First-principles data

* WC-type NbN (space group P-6m2, No. 187), P = 2.5 GPa: r2SCAN meta-GGA K0 343 GPa; vs measured: NbN (hexagonal epsilon-NbN, P63/mmc) at ambient pressure: bulk modulus = 373.3 GPa (ceramic, 300 K, ultrasonic interferometry)